Computed values

According to HSE06@PBE, AlBN2(010) surface [Cm] (film thickness 5.3 Å) has a calculated smallest direct gap of 3.346 eV. According to vdW-DF-cx, MoS6VW [Cm] has a volume of 17.1 Å³ per atom. At the PBE level, the neutral V(Ta) defect (next to 4 Si, 7 Ta and 4 Zr) in Si2Ta3Zr [Pmc21] (supercell size: 24 atoms) shows a density of states within about 0.4 eV of the Fermi level of 0.567 states/eV per atom. At the HSE06 level, CdCs2F4(001) surface [I4/mmm] (film thickness 22.3 Å) shows an ionization potential of 6.92 eV. At the PBE level, the As(Ge) defect (next to 3 Ir and 6 Pd) in GeIrPd [P31m] (1 of 9 replaced) shows a density of states within about 0.4 eV of the Fermi level of 0.676 states/eV per atom. According to PBEsol, CdSnO3 [R32] has a calculated band gap of 0.44 eV. In experiments on CdSnO3 (Pnma), the band gap is 3.0 eV (powder). According to r2SCAN+rVV10, a 2D form of 3R-tungsten disulfide (1 monolayer) has an electron affinity of 3.98 eV. At the MACE-MPA-0 (machine-learned potential) level, Ag3Al12Au [Im-3m] shows an elastic Debye temperature of 170.4 K. At the PBEsol level, Co2CrO6Pd3 [C2/m] shows a shortest distance between two atoms of 1.895 Å. According to PBEsol, P substituting for Ge in Si4Ge3C [P-43m] (1 in 12) has a density of states within about 0.4 eV of the Fermi level of 0.138 states/eV per atom. At the optB86b-vdW level, a sheet of 1T-TiTe2 [P-3m1] (1 layer) shows a density of states within about 0.2 eV of the Fermi level of 0.483 states/eV per atom. At the PET-OMat-S (machine-learned potential) level, AlGaP2 [P-4m2] shows a formation energy of -0.52 eV per atom.